Compound & Symmetry & Case & measured & Theory & Result \\
\hline
hexagonal niobium titanium sulfide (NbTiS$_4$) & P$\bar{6}$m2 & - & - & PBE+D3(BJ) & volume 18.5 Å³ per atom \\
hexagonal HfReS$_2$Se$_2$ & P$\bar{6}$m2 & keeping the MoReS$_2$Se$_2$ lattice & - & PBE+D3(BJ) & mean distance to the nearest neighbour 2.502 Å; mean distance from the Hf site to its 6 nearest neighbours 2.613 Å \\
trigonal NbWSSe$_3$ & P3m1 & -1% equibiaxial strain in (0001) & - & vdW-DF & density of states within about 0.2 eV of the Fermi level 0.488 states/eV per atom \\
orthorhombic scandium tantalum oxide (Sc$_3$TaO$_7$) & C222$_1$ & - & - & mBJ & theoretical smallest direct gap 4.713 eV \\
tetragonal manganese oxide (MnO$_2$) & P4$_2$nm & +3% equibiaxial strain in (001) & - & r²SCAN & strain normal to the (001) plane -1.946 % \\
trigonal Zn$_6$S$_3$SeTe$_2$ & P3m1 & -1.6% equibiaxial strain in (0001) & - & MACE-MPA-0+D3(BJ) (machine-learned potential) & volume 22.4 Å³ per atom \\
trigonal intermetallic Ag$_2$CuBi & P3m1 & - & - & PBE & formation energy 0.25 eV per atom \\
zincblende AlN & - & -1% equibiaxial strain in (111) & - & vdW-DF-C09 & lowest optical phonon at the zone centre (negative if imaginary) 663.8 cm⁻¹ \\
rutile-type SiO$_2$ & - & - & C33 = 776 GPa (stishovite (rutile structure), 298 K), C44 = 252 GPa (stishovite (rutile structure), 298 K), Poisson's ratio = 0.217 (single crystal, Hill average of measured single-crystal constants), longitudinal speed of sound = 11.9 km/s (stishovite), transverse speed of sound = 7.36 km/s (stishovite, 298 K, isotropic average from elastic moduli), Debye temperature = 1152 K (stishovite, 298 K) & r²SCAN & elastic constant C33 766.7 GPa; elastic constant C44 257.0 GPa; Poisson's ratio (Hill average) 0.206; longitudinal speed of sound in a polycrystal 11.97 km/s; transverse speed of sound in a polycrystal 7.283 km/s; elastic Debye temperature 1208 K \\
tetragonal Cs$_2$Ge$_2$Cl$_3$I$_3$ & P$\bar{4}$m2 & - & - & PBE & hole mass (harmonic mean over directions) 0.046 m_e \\
GaAlP2 & P3m1 & at 0.5 GPa & - & PBE & change in volume -0.614 % \\
trigonal Ga$_2$PAs & P3m1 & - & - & MACE-MPA-0+D3(BJ) (machine-learned potential) & lowest optical phonon at the zone centre (negative if imaginary) 78.42 cm⁻¹ \\